Crystal; Symmetry; Theory; Result; expt.
ZnInGaO₄; R3m; HSE06; calculated bandgap 3.0 eV; ZnInGaO4 (R-3m): band gap 3.5 eV (single crystal)
V₄W₃Ru; Pmmm; r2SCAN; volume per atom 14 Å^3/atom; -
Ca₃Ni₆IrB₂; R3̄m; r2SCAN; "hyperbolic spectral bandwidth Δ(ħω) 0.00 eV; mean ε2 over 800–2500 nm (interband only, no Drude term) 44"; -
Au3InTiTe4; P-43m; r2SCAN+rVV10; enthalpy of formation -0.2 eV atom⁻¹; -
YInTe₂; Amm2; r2SCAN+rVV10; enthalpy of formation -1.1 eV atom⁻¹; -
CdZnPdF₆; P3̄1c; r2SCAN; ab-plane effective electron mass 21 m0; -
W₂B; I4/mcm; r2SCAN; ρλ along the worst axis 9.08 ×10⁻¹⁶ Ω m²; -
Ta₅Se₂; I4/mmm; r2SCAN+rVV10; bulk elastic modulus 89 GPa; -
C₁₃H₇Cl₂FO₂; P2₁; r2SCAN+rVV10; "energy above hull (E_hull) 281 meV/atom; cohesive energy 5.27 eV atom⁻¹; density ρ 1.70 g/cm^3"; -
Ag₂ScAlO₄; P3̄m1; r2SCAN; "ab-plane effective electron mass 0.97 m0; electron mass parallel to the c-axis 0.28 m0"; -
Ta₃Te₄Se₂; C2/m; r2SCAN+rVV10; volume per atom 25 Å^3/atom; -
HfIr3; Pm-3m; r2SCAN; "volume-normalised absorption cross-section of a small spherical particle in water over 400–700 nm 11 μm²/μm³; volume-normalised absorption cross-section of a small spherical particle in water over 700–1350 nm 5.2 μm²/μm³"; -
LaScNi₂Si₂; P3̄m1; r2SCAN; volume per atom 18 Å^3/atom; -
C₆H₅F₄NO₃S; P2₁/c; r2SCAN+rVV10; volume per atom 11 Å^3/atom; volume 11.78 Å³/atom (293 K, diffraction)
Ca₃NiIn₃Sn₂; P6̄2m; r2SCAN; "L* value 80; CIELAB red-green coordinate a* 3; b* coordinate in CIELAB colour space 5; CIE 1976 a,b chroma 6"; -
Sc4Au3Al; R-3m; r2SCAN; "reflectivity (450 nm) 43 %; reflectivity (550 nm) 44 %; reflectivity (633 nm) 46 %; reflectivity (650 nm) 45 %"; -
Sr3Co2IrO9; C2; r2SCAN+U; "electron DOS mass m_de 4.8 m0; conduction band effective density of states N_c at 300 K 2.6e+20 cm^-3; energy difference from the first conduction band to the next with the same spin 0.15 eV; hole effective mass 5.4 m0; hole DOS effective mass 10 m0; effective valence band density of states (300 K) 8.5e+20 cm^-3"; -
La3Rh3Bi4; I-43d; r2SCAN+rVV10; "unscreened Drude plasma energy 1.08 eV; lowest plasmon energy ħω_pl 13.00 eV; percentage of solar radiation absorbed by an opaque slab 49 %; visible light transmittance of a 10 nm film 35 %; mean ε2 over 800–2500 nm (interband only, no Drude term) 36"; -
La₂RuSn₂; C2/m; r2SCAN; N(E_F) with SOC 0.77 per eV per atom; -
TlYSeS; P6₃mc; r2SCAN+rVV10; "avg. Bader charge (Tl) 0.59 e; avg. Bader charge (Y) 1.99 e; avg. Bader charge (Se) -1.25 e; avg. Bader charge (S) -1.33 e"; -
epsilon-Bi2O3; Pccn; r2SCAN; "shear elastic modulus 25.5 GPa; modulus of elasticity 58.6 GPa; ν 0.15; density ρ 8.51 g/cm^3; K 22.1 GPa; elastic anisotropy index Aᵁ 2.7"; "Bi2O3 (alpha, monoclinic, P21/c): bulk modulus 85.4 GPa (powder, 300 K, high-pressure synchrotron XRD); Bi2O3 (α (bismite), P21/c): density 9.371 g/cm³ (X-ray); Bi2O3 (β (tetragonal)): Young's modulus 90 GPa (490 nm film on fused quartz, (021) oriented, nanoindentation)"
TiFeNiIr; Pmmm; r2SCAN; "shortest Fe–Ni bond length 2.60 Å; shortest Ti–Ir bond length 2.60 Å"; -
LuZrGe₄; Amm2; r2SCAN; "unsigned quadrupole coupling constant (QCC) of Zr 6.72 MHz; highest zero-field quadrupole resonance frequency of the Zr nuclei 1.85 MHz"; -
HfNi9Zn2; P4/mmm; r2SCAN; "NN Ni–Ni separation 2.48 Å; shortest Ni–Zn bond length 2.48 Å; shortest Hf–Ni bond length 2.56 Å"; -
V₄Ga₂C; Fd3̄m; r2SCAN; "shortest V–C bond length 2.12 Å; shortest V–Ga bond length 2.48 Å"; -
CaYZn₁₀; Pmmm; r2SCAN; volume per atom 17 Å^3/atom; -
LaAgAu₄Ga₂; R3̄m; r2SCAN; "ε_2 at 0.5 eV excluding the intraband (Drude) term 69; ε_2 at 0.75 eV excluding the intraband (Drude) term 50; ε_2 at 1 eV excluding the intraband (Drude) term 58; ε_2 at 1.25 eV excluding the intraband (Drude) term 43; ε_2 at 1.5 eV excluding the intraband (Drude) term 26; ε_2 at 2 eV excluding the intraband (Drude) term 16"; -
HfFe₆Ga₆; Immm; r2SCAN; enthalpy of formation -0.2 eV atom⁻¹; -
MnCrGeF6; Cc; r2SCAN+U; "stiffness coefficient c11 32.1 GPa; stiffness coefficient c12 13.2 GPa; stiffness coefficient c13 11.1 GPa; stiffness coefficient c22 28.6 GPa; stiffness coefficient c23 4.2 GPa; stiffness coefficient c33 22.0 GPa"; -
Fe₅GaAl₂; I4/mmm; r2SCAN; "shortest Fe–Al bond length 2.54 Å; NN Fe–Fe separation 2.54 Å; shortest Fe–Ga bond length 2.54 Å"; -
Sr2Pd6AuSb; C2/m; r2SCAN; "avg. Bader vol. (Sr) 19.4 Å³; avg. Bader vol. (Pd) 21.9 Å³; avg. Bader vol. (Au) 25.2 Å³; avg. Bader vol. (Sb) 23.2 Å³"; -
Rb₂TaTe₃; P1̄; r2SCAN+rVV10 shifted to the HSE06 gap; "static refractive index n(0) 2.33; electronic part of the relative permittivity (ε_el) 5.45; index of refraction n for 589 nm light 2.54; Δn (long-wavelength limit) 0.185; optical anisotropy Δn (589 nm) 0.351; direct absorption edge (α = 1 μm⁻¹) 1.84 eV"; -